With HSE, we obtain for PtZn2Ga in P63/mmc, No. 194 a volume of 15.9 Å³ per atom. With r2SCAN+SOC, we obtain for Ru2CuAl3 in Cmmm, No. 65 (at 5 GPa) a volume of 12.8 Å³ per atom. Calculations on Ga3Al2P4Sb in R3m, No. 160 with r²SCAN yield a volume of 21.9 Å³ per atom. With r²SCAN, we obtain for Ba2AuAs in Fm-3m, No. 225 a volume of 31.8 Å³ per atom. Calculations on TiAgZnSn in P4mm, No. 99 with PET-OMAD-S (machine-learned potential) yield a volume of 17.3 Å³ per atom. Calculations on BaZnTe2O7 in Ama2, No. 40 (-3% biaxial strain in the (001) plane) with MACE-MPA-0 (machine-learned potential) yield a volume of 14.3 Å³ per atom. In the lab, unstrained BaZnTe2O7 (Ama2) shows a volume of 14.12 Å³/atom (296 K, diffraction). Calculations on CrB-type vanadium monoboride (-2.4% uniaxial strain along [010]) with r²SCAN yield a volume of 8.8 Å³ per atom. Measurements on unstrained VB (Cmcm) find a volume of 9.43 Å³/atom (diffraction). With PET-OMat-S (machine-learned potential), we obtain for BaRh2Sb2 in I4/mmm, No. 139 a volume of 25.5 Å³ per atom. With PBEsol+D3, we obtain for BiSbAs2 in R3m (+1% uniaxial strain along [1-100]) a volume of 26.3 Å³ per atom. With DFT-LDA, we obtain for Cd5SSe3Te in R3m, No. 160 a volume of 22.3 Å³ per atom. With DFT-LDA, we obtain for NaYSSe in R3m, No. 160 a volume of 22.6 Å³ per atom. With PET-OMat-S (machine-learned potential), we obtain for D022 tantalum trialuminide (-0.5% biaxial strain in the (100) plane) a volume of 15.9 Å³ per atom. Measurements on unstrained TaAl3 (I4/mmm) find a volume of 15.75 Å³/atom (293 K, diffraction). Calculations on Ta4Nb2V in Cmmm with r²SCAN yield a volume of 17.7 Å³ per atom. Calculations on HgZn3S2Se2 in P3m1, No. 156 with LAK yield a volume of 23.7 Å³ per atom. Calculations on ZnScAsSe in R3m with HSE yield a volume of 26.0 Å³ per atom. With GGA-PBEsol, we obtain for ScHf3C2S2 in P3m1, No. 156 a volume of 14.6 Å³ per atom. With DFT-LDA, we obtain for Ag2PdSn in P4/mmm, No. 123 a volume of 16.6 Å³ per atom. With MS2, we obtain for BaZn in P4/mmm a volume of 33.3 Å³ per atom. Calculations on CsAsN2 in Fd-3m, No. 227 with DFT-LDA yield a volume of 16.5 Å³ per atom. With SG4, we obtain for NiB4 in R-3m, No. 166 (+1% biaxial strain in the (0001) plane) a volume of 7.3 Å³ per atom. Calculations on LiAgGa2Se3Te in P1, No. 1 with PET-MAD-S 1.6 (machine-learned potential) yield a volume of 25.5 Å³ per atom. With HSE, we obtain for B5N4As in Imm2, No. 44 a volume of 7.1 Å³ per atom. With HSE, we obtain for LiFeO2 in P2/c a volume of 9.0 Å³ per atom. Calculations on indium monoselenide in C2/m, No. 12 (+0.75% biaxial strain in the (100) plane) with HSE06+D3 yield a volume of 28.6 Å³ per atom.